## bismuth scandium selenide BiScSe2 in R-3m
r²SCAN+rVV10 results
bulk modulus K: 58 GPa

## ordered Na0.5Li0.5C6 in Immm
DFT-r2SCAN results
bulk modulus K: 141 GPa

## lithium silver indium telluride LiAgIn2Te4 in P2221
DFT-r2SCAN results
bulk modulus K: 33 GPa

## BaAlGe in P-6m2
r²SCAN+rVV10 results
bulk modulus K: 50 GPa

## thiogallate-type cadmium thioaluminate
DFT-r2SCAN results
bulk modulus K: 44 GPa
experiment: bulk modulus 44.6 GPa (defect chalcopyrite, second-order Birch-Murnaghan fit, high-pressure X-ray diffraction)

## manganese ruthenium oxide Mn7RuO16 in Cmmm
r²SCAN+U results
bulk modulus K: 244 GPa

## lithium mercury tantalum sulfide LiHgTaS4 in I-4
r²SCAN+rVV10 results
bulk modulus K: 26 GPa

## GeO in P212121
DFT-r2SCAN results
bulk modulus K: 30 GPa

## Cu2SiTe3 in Cmc21
r²SCAN+rVV10 results
bulk modulus K: 61 GPa

## erbium yttrium selenide ErYSe2 in P4/mmm
DFT-r2SCAN results
bulk modulus K: 88 GPa

## Ag2BiNi2O12V3 in I41/acd
r²SCAN+U results
bulk modulus K: 118 GPa

## ilmenite-type TiSnO3 in R-3
DFT-r2SCAN results
bulk modulus K: 32 GPa
experiment: bulk modulus 23 GPa (synchrotron powder diffraction in a diamond anvil cell to 19 GPa)